GGA-PBEsol predicts that Sr2AuO2I [R-3m] has a shear modulus (Hill average) of 17.72 GPa, a Young's modulus (Hill average) of 47.46 GPa, an elastic constant C11 of 80.32 GPa, an elastic constant C12 of 41.63 GPa and an elastic constant C13 of 29.63 GPa.

optB88-vdW predicts that MgLaAgPb2 [I-4m2] has a formation energy of -0.26 eV/atom.

GGA-PBEsol gives BiNiPd₆ [P4/mmm, #123] (+2% uniaxial deformation along [001], cell otherwise fixed) a density of states within about 0.2 eV of the Fermi level of 1.462 states/eV per atom, a spin polarisation near the Fermi level of -43.70 %, a largest spin moment on one atom of 0.749 μB, a magnetocrystalline anisotropy per volume (positive for an easy axis) of -0.579 MJ/m³, an orbital moment of the most magnetic element of 0.100 μB and an energy relative to the unstrained cell of 3.571 meV/atom.

optB88-vdW gives GaInS₃ [R3m, #160] (remark: doubtful: the gap is so narrow that the bands may be inverted) an electron effective mass of 0.23 m_e.

DD-RSH-CAM predicts that ordered MgSe₀.₁₂₅Te₀.₈₇₅ [Fmm2, #42] ((100)-plane biaxial strain: +0.75%) has a theoretical smallest direct gap of 3.439 eV.

HSE12s gives In5Zn [Pmma] (on the lattice of Mg5Zn) a density of states within about 0.4 eV of the Fermi level of 0.412 states/eV per atom.

GGA-PBEsol gives Mn₂U [Imma, #74] a lattice constant a of 4.327 Å, a lattice constant b of 5.118 Å, a lattice constant c of 7.394 Å, a density of 14.11 g/cm³ and a mean distance to the nearest neighbour of 2.455 Å. Experiment gives Mn2U (Imma) a = 4.816, b = 5.248, c = 7.182 Å (diffraction, on the paper's own axes). Experiment gives Mn2U (C15, Fd-3m) a density of 12.57 g/cm³.

TASK gives cubic spinel Ga₂ZnO₄ an electron effective mass of 0.30 m_e.

GGA-PBEsol predicts that SrKCO₃F [P6̄m2, #187] ((0001) biaxial strain, ε_∥ = -3%, ε_⊥ = 0) has a static dielectric constant of 9.3.

HSE gives ScB3N4 [Amm2] (remark: doubtful: it includes the strain energy of another functional's geometry) a formation energy of -0.84 eV/atom.

GGA-PBEsol gives InHgAs [C2/m, #12] (-1.2% axial strain in the [001] direction) (remark: doubtful) an energy relative to the unstrained cell of 0.614 meV/atom.

TM gives SbGaCl6 [C2] a theoretical smallest direct gap of 3.169 eV.

r²SCAN predicts that Mn2N [P-31m] (spins up-up-down) (remark: doubtful) has an energy relative to the parallel start of -138.5 meV per Mn atom.

AM05 predicts that AgMnZr₂ [P4/mmm, #123] (at 7.5 GPa) has a density of states within about 0.2 eV of the Fermi level of 0.902 states/eV per atom and a mean Fermi velocity of 3.642 10⁵ m/s.

GGA-PBEsol predicts that Hg₂MgTe₃ [Imm2, #44] has a density of 6.545 g/cm³, a mean distance to the nearest neighbour of 2.798 Å, a lattice constant a of 4.609 Å, a lattice constant b of 13.76 Å, a lattice constant c of 6.466 Å and a mean distance from the Hg site to its 4 nearest neighbours of 2.821 Å.

r²SCAN gives LiCuPdLa [R3m, #160] a volume of 20.1 Å³/atom.